DFT results

O12PbSi5 (space group C2/m, no. 12) was studied in r²SCAN, where its density ρ equals 5.68 g/cm3, its energy relative to the most stable decomposition products equals 276 meV atom⁻¹ and its cohesive energy equals 5.75 eV/atom.

Within r²SCAN, half-Heusler CuMgSb is found to have an α_sol (flat surface) of 57 %, a plasmonic quality factor −ε1/ε2 at 633 nm of 0.00, a spectral reflectance at 633 nm of 44 % and a light transmittance τv of a layer of thickness 10 nm under daylight illumination of 24 %.

Mo2O11Ta2 (space group R-3m, no. 166) was studied in r2SCAN+rVV10, where its electron density-of-states effective mass equals 1.418 mₑ, its smallest principal value of the conduction-band effective mass tensor equals 0.68 mₑ, its electron effective mass in the heaviest direction equals 1.87 mₑ, its vertical energy gap from the conduction band edge to the next band up equals 0.00 eV, its hole density-of-states effective mass equals 8.418 mₑ and its effective hole mass mh* along the direction of smallest mass equals 2.442 mₑ.

HfSe3Zn (space group Cmc21, no. 36) was studied in r²SCAN, where its me* equals 0.71 mₑ.

half-Heusler CuMgSn was studied in r²SCAN, where its intraband plasma energy at the r2SCAN level equals 7.12 eV, its ρ(300 K) for 8 nm × 8 nm wire from r2SCAN equals 16.8 μΩ-cm, its r2SCAN electron-phonon resistivity at 77 K in the Ziman approximation equals 0.91 μΩ-cm, its phonon-limited TCR at 300 K equals 0.36 % per K, its τ_Drude (300 K, r2SCAN) equals 16.6 fs and its resistivity anisotropy ρ_max/ρ_min (r2SCAN) equals 1.

Within r2SCAN+rVV10, BrSeY (space group Pmmn, no. 59) is found to have a density ρ of 4.48 g/cm3, an energy relative to the most stable decomposition products of -9 meV atom⁻¹ and a cohesive energy of 5.02 eV/atom.

Within r2SCAN, from the optical spectrum, Li2Sb (space group P-62c) is found to have an ωp,intra of 2.85 eV.

As measured, V2O5 (layered bulk V2O5, Pmmn) has an optical gap of 2.35 eV (optical measurement from earlier literature). vanadium pentoxide (space group Pnma, no. 62) was studied in HSE06, where its calculated band-gap energy equals 3.56 eV.

Within phonons alone in r2SCAN, at 300 K, Zr3As2S (space group R-3m) is found to have an electron λ_mfp (300 K, r2SCAN) of 6.7 nm.

Within r²SCAN, silver(III) oxide (space group Fdd2, no. 43) is found to have a magnetization M of 0.00 μB per atom.

Within r2SCAN+rVV10, BaS3Zr2 (space group P-3m1, no. 164) is found to have a formation energy per atom of -1.85 eV/atom.

O6ScTaYb2 (space group P21/c, no. 14) was studied in r²SCAN, where its atomic volume equals 12.2 Å³ per atom.

When Mn3N2 (I4/mmm) is measured, the formation enthalpy is -191.6 kJ/mol (η, 298 K). η-manganese(II) nitride (space group I4/mmm, no. 139) was studied in r²SCAN, where its formation energy per atom equals -0.58 eV/atom.

Within r2SCAN+D4, AsMoNO7 (space group C2, no. 5) is found to have a calculated band-gap energy of 2.23 eV.

Within DD-r2SCANH with spin-orbit coupling, AgBaP (space group P63/mmc, no. 194) is found to have a minimum direct energy gap less the fundamental gap with the dielectric-dependent hybrid DD-r²SCANH of 0.47 eV.

Within HSE06+D3, ClHgI (space group I-4m2, no. 119) is found to have a calculated Eg (direct) of 3.56 eV and a density ρ of 5.88 g/cm3.